When MnFeCo₂Pt₂Ni₂ in P4/mmm, No. 123 (under biaxial strain of -1.2% in the (001) plane) is calculated with PET-OMat-S (machine-learned potential), the atomic volume is 12 Å^3/atom.

We ran optB88-vdW on Ge₃BrI₅ in P3m1, No. 156 and found that its atomic volume is 37 Å^3/atom.

We ran r2SCAN on InGa2As3 in Imm2 (at 1.5 GPa) and found that its atomic volume is 24 Å^3/atom.

In experiments on AuI (P42/ncm), the volume is 32.48 Å³/atom (diffraction). When AuI in P42/ncm is calculated with PBE+D3, the atomic volume is 32 Å^3/atom.

When ordered Cd₃SnSe₃.₅Te₀.₅ in Pm, No. 6 is calculated with PET-OMAD-S (machine-learned potential), the atomic volume is 24 Å^3/atom.

We ran SevenNet-l3i5 (machine-learned potential) on Cu₂NF in P4̄m2, No. 115 and found that its atomic volume is 12 Å^3/atom.

We ran MACE-MPA-0 (machine-learned potential) on PbSnSeTe in P4/mmm (-1.5% biaxial strain in the (001) plane) and found that its atomic volume is 31 Å^3/atom.

In the lab, Bi2Pd (I4/mmm) shows a volume of 24.46 Å³/atom (diffraction). When Bi₂Pd in I4/mmm, No. 139 is calculated with PET-OMat-S (machine-learned potential), the atomic volume is 26 Å^3/atom.